DFT results

Calculations on cubic MgTaCu2 (space group Fm-3m) with PBEsol yield an elastic constant C44 of 94.88 GPa, a Poisson's ratio (Hill average) of 0.304, a longitudinal speed of sound in a polycrystal of 4.899 km/s, a transverse speed of sound in a polycrystal of 2.600 km/s and an elastic Debye temperature of 355.0 K.
Calculations on wurtzite BP (space group P63mc) (+1.5% biaxial strain in the (10-10) plane, other dimensions held) with PBEsol yield a calculated smallest direct gap of 2.596 eV. In experiments on BP (F-43m), the smallest direct gap is 4.25 eV (film, photo- and electroreflectance).
Calculations on hexagonal Sc3CoAl3Ge2 (space group P-62m) with TM yield a density of states within about 0.4 eV of the Fermi level of 0.347 states/eV per atom.
With PET-OMat-S (machine-learned potential), we obtain for hexagonal TaW2VP4 (space group P-6m2) a volume of 14.6 Å³ per atom.
Calculations on tetragonal MoPt2Au (space group P4/mmm) (on the lattice of MoPt2Cu) with AM05 yield a density of states within about 0.2 eV of the Fermi level of 0.515 states/eV per atom and a mean Fermi velocity of 5.358 10⁵ m/s.
Calculations on monoclinic Ca2In4S5O3 (space group Cm) with HSE06 yield a calculated band gap of 2.11 eV.
Calculations on trigonal RbNaTeI6 (space group P312) with r2SCAN yield a volume of 48.4 Å³ per atom.
Calculations on tetragonal FeNiAl2 (space group P4/mmm) with r2SCAN yield a formation energy of -0.43 eV per atom. Experimentally, AlFe0.5Ni0.5 (alloy, Pm-3m) has a formation enthalpy of -89 kJ/mol, or -0.4612 eV/atom (high-temperature direct synthesis calorimetry).
Calculations on L12 TiAl3 with LDA yield a density of states within about 0.2 eV of the Fermi level of 0.578 states/eV per atom and a mean Fermi velocity of 5.253 10⁵ m/s.
Calculations on Ta3Nb3Mo2WMn3 (space group Imm2) with r2SCAN yield a density of 12.16 g/cm³, a mean distance to the nearest neighbour of 2.717 Å, a lattice constant a of 4.446 Å, a lattice constant b of 13.33 Å, a lattice constant c of 6.281 Å and a mean distance from Mo to its 8 nearest neighbours of 2.718 Å.
With rVV10+SOC, we obtain for ZrTe2 (space group P63mc) (on the lattice of TiTe2) a calculated band gap of 0.00 eV.
With r2SCAN, we obtain for Ti3Mo2Si2C7 (space group R3m) a volume of 12.2 Å³ per atom.
Calculations on cubic BaRaCaTeO6 (space group F-43m) with r2SCAN yield a lowest optical phonon at the zone centre (negative if imaginary) of 85.48 cm⁻¹, a mean electronic relative permittivity of 3.708, a long-wavelength refractive index (mean over directions) of 1.926 and a birefringence (extraordinary less ordinary index) of 0.000.
Calculations on cubic AlPtCu4 (space group F-43m) (on the lattice of MgPtCu4) with HSEsol+SOC yield a calculated band gap of 0.00 eV.
With SevenNet-0 (machine-learned potential), we obtain for chalcopyrite CuInTe2 a highest zone-centre vibration of the computed cell of 156.2 cm⁻¹.
With r2SCAN, we obtain for monoclinic SrGa2O4 (space group P2_1) (on the lattice of SrAl2O4) (remark: without LO-TO splitting) a highest zone-center phonon frequency of 830 cm⁻¹.